Calculated properties

Ag3Cu3Sn2 [Pm, no. 6], +2% biaxial strain in the (100) plane
functional: MACE-MPA-0 (machine-learned potential)
mean atomic volume: 17 Å3/atom

ClPZr [P3m1, no. 156], -1.2% biaxial strain in the (0001) plane
functional: r2SCAN+rVV10
mean atomic volume: 23 Å3/atom

CoO6WZn2 [R3, no. 146]
functional: PBE+U
mean atomic volume: 11 Å3/atom

BaBi2Re [I-4m2, no. 119]
functional: SevenNet-l3i5 (machine-learned potential)
mean atomic volume: 32 Å3/atom

Ga3Nb [I4/mmm, no. 139]
functional: r2SCAN
mean atomic volume: 16 Å3/atom
experiment: volume 15.65 Å³/atom (293 K, diffraction)

AlAs2Ga2N [P3m1, no. 156], -1.5% biaxial strain in the (0001) plane
functional: PET-OMAD-S (machine-learned potential)
mean atomic volume: 18 Å3/atom

t-hafnium oxide
functional: LDA
mean atomic volume: 11 Å3/atom
experiment: HfO2 (P21/c): volume 11.53 Å³/atom (diffraction)

Au3InO2 [Pmma, no. 51], +2.25% uniaxial strain along [001]
functional: PBEsol
mean atomic volume: 19 Å3/atom

SnGeSi2Se8 [P3]
functional: r2SCAN
mean atomic volume: 37 Å3/atom

stannite copper manganese tin sulfide [I-42m, no. 121], +2.25% biaxial strain in the (001) plane
functional: PBEsol
mean atomic volume: 20 Å3/atom

CeCo4Si4Y [C2/m, no. 12], -2% biaxial strain in the (001) plane
functional: PBE
mean atomic volume: 15 Å3/atom

iron [Im-3m, no. 229]
functional: RPBE
mean atomic volume: 12 Å3/atom
experiment: volume 11.64 Å³/atom (10 K, diffraction)